Calculated properties

1. orthorhombic Ba$_{2}$CaZr$_{3}$O$_{9}$ in Amm2, No. 38: DFT (PBE) (remark: doubtful) m$_{h}$* (harmonic average over directions) 1.354 mₑ
2. monoclinic Sn$_{2}$S$_{3}$Se in C2/m, No. 12, isolated sheet, 1-layer-thick film: HSE06@PBE conduction band minimum below the vacuum level 5.01 eV
3. MgZn4O5 in Cm: MACE-MPA-0 (machine-learned potential) formation energy from the elements -1.81 eV atom⁻¹
4. tetragonal HfZr$_{2}$TiN$_{4}$ in P4/mmm, No. 123: DFT (r2SCAN) lattice constant a 4.500 Å, c-axis length 4.499 Å
5. trigonal InAl$_{2}$P$_{3}$ in P3m1, No. 156, neutral phosphorus-on-indium antisite defect (P$_{In}$), -2.4% biaxial strain in the (0001) plane (cubic {111}), 24-atom supercell, referenced to the pure elements: MACE-MPA-0+D3(BJ) (machine-learned potential) E$_{form}$ 1.11 eV
6. orthorhombic AgAuPb$_{8}$ in C222, No. 21: DFT (PBEsol) avg. distance from Ag to its 8 NNs 2.975 Å
7. rhombohedral SbGaSe$_{2}$Te in R3m, No. 160, isolated sheet, 1-layer-thick film: PBE+D4 (remark: doubtful) conduction band minimum below the vacuum level 4.22 eV
8. P, substitutional tin impurity (Sn$_{P}$) in a sheet, 1 out of 32: DFT (PBEsol) calculated largest energy gap near the Fermi level 1.194 eV, calculated gap between the highest occupied and lowest unoccupied levels 0.000 eV
9. monoclinic Ga$_{2}$O$_{3}$: DFT (PBEsol) mean atomic volume 10.6 A^3/atom; vs observed: volume 10.44 Å³/atom (273 K, diffraction)
10. CuAu-ordered CuGaSe$_{2}$: DFT (PBEsol) (remark: doubtful) elastic constant C$_{44}$ 41.58 GPa, VRH Poisson's ratio 0.320, v$_{L}$ (polycrystal) 4.420 km/s, polycrystalline transverse sound velocity 2.275 km/s, θ$_{D}$ from the mean sound velocity 272.9 K; vs observed: CuGaSe2 (chalcopyrite, I-42d): Debye temperature 280 K
11. monoclinic HgZnS$_{2}$ in Cm, No. 8, bromine dopant on a sulfur site (Br$_{S}$) (site 3 of 6), 1 out of 18: DFT (r2SCAN) ΔE$_{sub}$ 0.72 eV
12. hexagonal ZrBr$_{3}$ in P6$_{3}$/mcm, No. 193, neutral boron interstitial defect (B$_{i}$), supercell size: 24 atoms: PBE+D3(BJ) maximum atomic displacement in the host lattice 1.055 Å